Simulation summary

MnBSbO (Pmc21) was studied in HSE06, where its magnetic moment equals 0.0 μ_B/atom.

Within r2SCAN, CuEuAs (P4/nmm, no. 129) is found to have a computed E_gap of 0.0 eV. Experiment gives CuEuAs (hexagonal BeZrSi-type, P63/mmc) a band gap of 0 eV (metallic, no gap).

Within HSE06, Pt2PdAsTe (P2_1/m, no. 11) (remark: doubtful: it includes the strain energy of another functional's geometry) is found to have a heat of formation of -0.4 eV/atom.

Within rev-vdW-DF2, Ti3Te2Se (C2/m, no. 12) is found to have a volume per atom of 21 A^3/atom.

Pt4WNb3Si4 (Pm, no. 6) was studied in PET-OMat-S (machine-learned potential), where its lowest optical-branch frequency at the BZ center (negative for an imaginary mode) equals 81.53 1/cm.

Within PET-OMat-S (machine-learned potential), Al3Ag2Sr (P6/mmm, no. 191) is found to have a heat of formation of -0.3 eV/atom.

Within AM05, CoTa2W (R-3m, no. 166) is found to have a density of states within about 0.2 eV of the Fermi energy of 1.068 states/eV per atom and an average vF of 3.050 10⁵ m/s.

Within PBEsol+DMFT, Cu3Ir4Fe2 (C2/m, no. 12) is found to have a computed E_gap of 0.0 eV.

C13H6F3I2N (P2_12_12_1, no. 19) (at 4 GPa) was studied in LDA, where its computed E_gap equals 1.5 eV.

Ni6PtPd (P-6m2, no. 187) (collinear AFM, moments changing sign from one (0001) plane to the next) was studied in r2SCAN, where its computed E_gap equals 0.0 eV.

pyrite-type PtN2 was studied in HISS, where its computed Eg (direct) equals 3.597 eV and its mh* (harmonic average over directions) equals 0.305 m_0.

Bi3Mg4Rb (P4/mmm, no. 123) was studied in PBEsol, where its elastic stiffness constant C13 equals 10.95 GPa, its elastic stiffness constant C33 equals 32.37 GPa, its elastic stiffness constant C44 equals 7.40 GPa, its Poisson's ratio (Voigt–Reuss–Hill average) equals 0.270, its longitudinal wave velocity of the polycrystalline aggregate equals 2.701 km s⁻¹ and its transverse acoustic velocity vT in polycrystalline form equals 1.517 km s⁻¹.

RaP2O6 (P-31m, no. 162) was studied in r2SCAN, where its bulk modulus equals 147 GPa.

cubic inverse perovskite Ca3GeO was studied in LDA, where its optical reflectivity at a wavelength of 589 nm equals 38.47 %, its 589 nm refractive index equals 3.295, its optical constant k at λ = 589 nm equals 1.725, its 193 nm refractive index equals 0.948 and its optical constant k at λ = 193 nm equals 1.662.

Hf4O4TeS3 (Pmm2, no. 25) was studied in r²SCAN+rVV10 (remark: doubtful: it includes the strain energy of another functional's geometry), where its relative energy vs. the I4mm ordering with 57% heteroatomic pairs equals 36.53 meV atom⁻¹.

Ti4Mn3Rh (P4/mmm) (-4.5% uniaxial strain along [110]) was studied in r2SCAN (remark: doubtful: the average over energy may be far from the value at the Fermi level itself, and can even change the other way), where its density of states within about 0.2 eV of the Fermi energy equals 0.796 states/eV per atom.

Co2SrO3 (Cmmm, no. 65) (+1.12% shear, axes [001] and [010]) was studied in PBEsol, where its density of states within about 0.2 eV of the Fermi energy equals 0.855 states/eV per atom, its DOS spin polarization near EF equals -73.78 %, its energy relative to the unstrained structure equals 0.122 meV atom⁻¹ and its τ equals 0.275 GPa.

Within PET-MAD-S 1.6 (machine-learned potential), ordered Nb3As0.75P0.25 (Fm-3, no. 202) is found to have a bulk modulus of 149 GPa.

ordered AgAsSe0.5S0.5 (Pc, no. 7) was studied in LDA, where its density of states within about 0.4 eV of the Fermi energy equals 0.427 states/eV per atom.

NbNiGe (P4/nmm) was studied in MACE-MPA-0 (machine-learned potential), where its volume per atom equals 15 A^3/atom.

SnNaSb (P6_3mc, no. 186) was studied in PBEsol, where its volume per atom equals 31 A^3/atom.

Within PET-OMat-S (machine-learned potential), Co8Ge (I4/mmm) is found to have a Voigt–Reuss–Hill shear modulus of 83.86 GPa, an E_VRH of 215.1 GPa, an elastic stiffness constant C11 of 289.2 GPa, an elastic stiffness constant C12 of 84.53 GPa, an elastic stiffness constant C13 of 123.7 GPa and an elastic stiffness constant C33 of 241.8 GPa.

Within GFN1-xTB (tight binding), Ru7Ni (P-6m2, no. 187) (-1.5% equibiaxial strain in (10-10)) is found to have an energy relative to the unstrained structure of 6.600 meV atom⁻¹ and an average of the two in-plane principal stresses (tension taken as positive) of -5.846 GPa.

Within PBEsol, Co4AgPd (P4/mmm) is found to have a computed E_gap of 0.0 eV.

Zn3In3Si2TaO14 (P321, no. 150) was studied in PBEsol, where its conduction-band effective mass equals 0.31 m_0.

Within B3LYP, Zr2K2O5 (C2/m, no. 12) (at the lattice parameters of K2Ti2O5) is found to have a computed E_gap of 5.9 eV.

Within PET-OMAD-S (machine-learned potential), karrooite (Ti2MgO5) (+1.6% equibiaxial strain in (010)) is found to have a volume per atom of 12 A^3/atom. Experimentally, unstrained Ti2MgO5 (Cmcm) has a volume of 11.37 Å³/atom (diffraction).

Ca3SeTe2 (P-3m1) (on the lattice of Ca3STe2) was studied in PBEsol, where its computed Eg (direct) equals 2.266 eV.

RuMo3CN (Imm2, no. 44) (+1% strain along the [100] axis, no transverse cell relaxation) was studied in MACE-MPA-0 (machine-learned potential), where its energy relative to the unstrained structure equals 1.551 meV atom⁻¹ and its tension-positive uniaxial stress equals 4.115 GPa.

Within r2SCAN, Hg2KPSe4 (I222, no. 23) is found to have a heat of formation of -0.4 eV/atom.

Within SCAN+rVV10, Al5N2As3 (R3m) (on the lattice of Ga5N2As3) is found to have a computed E_gap of 0.0 eV.

ordered Sn0.2Ge0.2Si0.6 (Imm2, no. 44) was studied in PBEsol, where its heat of formation equals 0.1 eV/atom.